Simulation summary

At the PET-MAD-S 1.6 (machine-learned potential) level, Lu6AuIn (Pm-3) shows a volume of 25 Å³/atom.
At the rSCAN level, TaGe (P6_3/mmc) shows a volume of 22 Å³/atom.
According to DFT (PBEsol), Ga2AlP2Sb (Imm2) (-1.5% biaxial strain in the (001) plane) has a volume of 22 Å³/atom.
According to r2SCAN meta-GGA, VW2N3 (Amm2) has a volume of 10 Å³/atom.
At the WC level, SiGe2N4 (I-42d) (under biaxial strain of -1.5% in the (001) plane) shows a volume of 11 Å³/atom.
At the Stillinger-Weber (force field) level, Hg4SSeTe2 (R3m) shows a volume of 30 Å³/atom.
According to DFT (PBE), KAuBr2 (P-3m1) has a volume of 30 Å³/atom.
According to PET-OMat-S (machine-learned potential), alpha-WO3 (P4/nmm) (remark: doubtful) has a volume of 14 Å³/atom. When it is measured, the volume is 13.83 Å³/atom (diffraction).
At the DFT (PBEsol) level, TaNb2VO10 (Pm) (+2% uniaxial strain along [010]) shows a volume of 13 Å³/atom.
According to AM05, zinc-blende CdTe (F-43m) has a volume of 35 Å³/atom. When it is measured, the volume is 34.01 Å³/atom (diffraction).
According to DFT (PBE), SiC (Cm) (uniaxial [010] strain of +1.6%) has a volume of 11 Å³/atom. When unstrained SiC (R3m) is measured, the volume is 10.33 Å³/atom (diffraction).
At the DFT (PBE) level, Ag2CuSn (Pmn2_1) shows a volume of 18 Å³/atom.